Computed values

## Cs2Pb2Cl3Br3 [Pmmm]
PBEsol+D3 results
calculated Eg (direct): 1.438 eV
experimental value: CsPbBr1.5Cl1.5 (alloy, Pnma): band gap 2.6 eV (diffuse reflectance)

## alpha-B [R-3m], -0.75% uniaxial strain along [1-100]
HSE06@PBE results
calculated Eg (direct): 2.410 eV
experimental value: B (amorphous): smallest direct gap 1.38 eV (film, from spectral dependence of imaginary permittivity, optical constants)

## IrPtNi2Si4 [Pm, monoclinic], +2.4% biaxial strain in the (100) plane
PBE results
calculated E_gap: 0.00 eV

## PtNiGa2 [P4/mmm, tetragonal], -1.2% biaxial strain in the (001) plane
PBEsol results
strain perpendicular to the (001) plane: 2.247 %

## Cd4S3Se [Pm, monoclinic]
PBEsol results
calculated Eg (direct): 0.886 eV

## LaLuSi2O7 [C2, monoclinic]
r²SCAN results
conduction-band effective mass: 0.56 mₑ

## Ti7CN6 [R-3m, rhombohedral]
r²SCAN results
near-Fermi-level density of states (DOS, window half-width ≈ 0.4 eV): 0.386 states/eV per atom

## Fe [Im-3m, cubic], +0.8% biaxial strain in the (001) plane
PBE results
near-Fermi-level density of states (DOS, window half-width ≈ 0.2 eV): 0.879 states/eV per atom
avg. Fermi velocity vF: 4.426 10⁵ m/s
degree of spin polarisation around EF: 45.72 %
largest local magnetic moment (spin contribution): 2.092 μB
experimental value: unstrained Fe (Im-3m): ordered moment 2.18 μB (for Fe, net of 3d and 4s parts, neutron diffraction)

## ZrMoTi2O8 [C222, orthorhombic]
PW91 results
near-Fermi-level density of states (DOS, window half-width ≈ 0.4 eV): 0.358 states/eV per atom
degree of spin polarisation around EF: 76.11 %
largest local magnetic moment (spin contribution): 1.066 μB

## BaCaHfZrO6 [I-4]
r²SCAN results
conduction-band effective mass: 0.91 mₑ

## ZrOS [P213], -0.75% uniaxial strain along [111]
PBE results
cell volume per atom: 15.8 Å³ per atom
experimental value: unstrained ZrOS (P213): volume 15.40 Å³/atom (diffraction)

## Sb2Te3, sheet
r²SCAN results
IP: 5.18 eV

## MgCdO2 [P4/nmm, tetragonal]
HSE06@PBE results
calculated Eg (direct): 2.825 eV

## TlSe-type InGaTe2 [I4/mcm, tetragonal]
rev-vdW-DF2 results
cell volume per atom: 29.9 Å³ per atom

## Sc2BiSbSe4Te2, isolated sheet, -2% biaxial strain in its plane
PBEsol results
remark: doubtful
IP: 4.41 eV

## Al3P2As [P3m1], +0.75% uniaxial strain along [1-100]
PET-OMAD-S (machine-learned potential) results
cell volume per atom: 21.3 Å³ per atom

## AlBNP [P-6m2, hexagonal], +2% biaxial strain in the (0001) plane
PBE+D3(BJ) results
E_strain: 19.96 meV per atom
mean in-plane stress σ∥ (positive = tensile): 10.90 GPa

## MgNiCo4O8 [F-43m, cubic]
SCAN results
remark: doubtful: it includes the strain energy of another functional's geometry
formation energy from the elements: -1.71 eV per atom

## LaPb2TaO6 [R-3, rhombohedral]
SevenNet-l3i5+D3(BJ) (machine-learned potential) results
incompressibility: 101 GPa

## AlB2-type TaB2
LAK results
near-Fermi-level density of states (DOS, window half-width ≈ 0.2 eV): 0.336 states/eV per atom
avg. Fermi velocity vF: 8.846 10⁵ m/s

## SrPbTi2O6 [Pmm2, orthorhombic], -2.25% biaxial strain in the (010) plane
WC results
remark: doubtful
reciprocal of the direction-averaged inverse hole effective mass: 0.787 mₑ

## B4As3Sb [Cm, monoclinic], -3% biaxial strain in the (001) plane
LDA results
calculated E_gap: 0.39 eV

## AuLi2AsTe4 [P-42m, tetragonal]
SevenNet-0 (machine-learned potential) results
cell volume per atom: 30.9 Å³ per atom

## AuZr2 [I4/mmm, tetragonal]
r²SCAN results
lowest zone-center optical phonon frequency (negative if imaginary): 88.73 cm⁻¹

## NbCr2RuCN [Pm, monoclinic], +2% biaxial strain in the (001) plane
PBE results
cell volume per atom: 11.5 Å³ per atom

## SnO2 [P42/mnm, tetragonal], on the lattice of RuO2
r²SCAN results
calculated E_gap: 3.64 eV
experimental value: unstrained SnO2 (rutile, P42/mnm): band gap 3.7 eV

## Au10SnBi [C2, monoclinic], +1.6% uniaxial strain along [100], other dimensions held
PBEsol results
near-Fermi-level density of states (DOS, window half-width ≈ 0.4 eV): 0.313 states/eV per atom

## DyCo6Ge6 [P6/mmm, hexagonal]
PBE results
cell volume per atom: 13.6 Å³ per atom

## AuBiOSe [R3m, rhombohedral]
MACE-MPA-0 (machine-learned potential) results
cell volume per atom: 22.3 Å³ per atom

## HfTa2ZrSi4 [Pmm2, orthorhombic], +1% biaxial strain in the (001) plane
PBE results
remark: doubtful
E_strain: 2.417 meV per atom

## InS [Fm-3m]
LDA (VWN) results
remark: doubtful: it includes the strain energy of another functional's geometry
relative energy vs. the P63/mmc polymorph: 56.49 meV per atom

## LaYO3 [P3m1]
PBEsol results
cell volume per atom: 14.7 Å³ per atom